First-principles data

(100) OsSbSe surface in P2₁/c, thickness t = 11.7 Å by HSE -> ionization energy 5.14 eV
BN in P6̄m2, free-standing 2D crystal, layer count 2 by HSE06@PBE (remark: doubtful) -> ionization energy 6.69 eV
zinc-blende InSb in F-43m, (110) surface, 6.9 Å film by HSE -> ionization energy 4.97 eV; vs measured: ionisation energy = 4.77 eV (single crystal, (110) face, photoelectric threshold)
MoSSe in P3̄m1, free-standing 2D crystal, 1 monolayer by DFT-LDA (remark: doubtful) -> ionization energy 6.24 eV
LiGaO2 in Pna21, (100) surface, 13.5 Å film by HSE -> ionization energy 6.79 eV
(001) pyrite-type CdS₂ surface, thickness t = 9.4 Å by GGA-PBEsol -> ionization energy 4.95 eV
(112̄0) TiSi₃C₄ surface in P3m1, thickness t = 7.8 Å by GGA-PBEsol -> ionization energy 4.76 eV
SnGeBi₄Se₄Te₄, free-standing 2D crystal by GGA-PBEsol (remark: doubtful) -> ionization energy 4.93 eV
(112̄0) GaAlPSb surface in R3m, thickness t = 8.3 Å by GGA-PBE -> ionization energy 5.00 eV
indium gallium magnesium oxide InGaMgO₄ in R3m, (112̄0) surface plane, thickness t = 8.5 Å by GGA-PBE -> ionization energy 5.97 eV
zinc zirconium oxide ZnZrO₃ in R3c, (112̄0) surface plane, thickness t = 10.6 Å by revPBE -> ionization energy 6.36 eV
(112̄0) Pb₄SnS₂Te₃ surface in R3̄m, thickness t = 4.4 Å by r²SCAN -> ionization energy 4.91 eV
indium aluminum nitride InAlN₂ in Pna2₁, (100) surface plane, thickness t = 11.5 Å by GGA-PBE -> ionization energy 5.23 eV
(112̄0) intermetallic InGaBi₂ surface in P3m1, thickness t = 4.6 Å by GGA-PBEsol -> ionization energy 4.63 eV
cadmium chloride CdCl₂ in R3̄m, free-standing 2D crystal, layer count 2 by HSE06@PBE -> ionization energy 8.94 eV
(110) B2 KCl surface in Pm3̄m, thickness t = 13.6 Å by HSE06@PBE -> ionization energy 6.58 eV; vs measured: KCl (phase not stated): ionisation energy = 8.6 eV (valence band below vacuum level, electron absorption)
(112̄0) Mg₃SSeTe surface in P3m1, thickness t = 8.6 Å by DFT-LDA -> ionization energy 5.92 eV
wurtzite GaP in P63mc, (11-20) surface, 7.8 Å film by GGA-PBE -> ionization energy 5.55 eV; vs measured: GaP (F-43m): ionisation energy = 5.86 eV
(100) SiO₂ surface in I4₁/amd, thickness t = 3.5 Å by GGA-PBEsol -> ionization energy 8.09 eV; vs measured: SiO2 (amorphous): ionisation energy = 9.4 eV
AlSb in F-43m, (110) surface, 11.0 Å film by HSE06@PBE -> ionization energy 5.16 eV; vs measured: ionisation energy = 5.22 eV (single crystal, (110) face, 2e+17 carriers per cm³, 300 K, p-type, photoemission threshold)
(112̄0) MgCd₂SeTe₂ surface in P3m1, thickness t = 4.5 Å by HSE06@PBE -> ionization energy 6.15 eV
BiSbTe3 in P2/m, sheet, 2 layers by PBE+D3(BJ) -> ionization energy 4.80 eV
SnBiSbTe₄ in R3m, free-standing 2D crystal, 1 monolayer by DFT-LDA (remark: doubtful) -> ionization energy 5.17 eV
SnSb₂Te₄, free-standing 2D crystal, biaxial strain ε∥ = +1% by PBE+D3(BJ) -> ionization energy 4.95 eV
(112̄0) TiSiC₂ surface in R3m, thickness t = 7.9 Å by HSE -> ionization energy 4.68 eV
(112̄0) In₄AlN₂Sb₃ surface in R3m, thickness t = 6.2 Å by GGA-PBEsol -> ionization energy 4.57 eV
Ge₂SSe in P2₁/m, free-standing 2D crystal, layer count 3 by HSE06@PBE -> ionization energy 4.91 eV; vs measured: Ge2SSe (alloy, Pnma): ionisation energy = 5.6 eV (XPS)
Bi2Sb2S3Te3, sheet by PBE+D3(BJ) -> ionization energy 5.41 eV
(112̄0) MgCd₃Se₂Te₂ surface in P3m1, thickness t = 9.0 Å by GGA-PBEsol -> ionization energy 5.63 eV
cobalt chloride CoCl₂ in P3̄m1, free-standing 2D crystal, 1 monolayer by rev-vdW-DF2 -> ionization energy 6.38 eV
(112̄0) Zn₂SeTe surface in P3m1, thickness t = 4.1 Å by PBE+D3 -> ionization energy 5.75 eV
HfSnS4 in Imma, (110) surface, 5.1 Å film by vdW-DF -> ionization energy 5.85 eV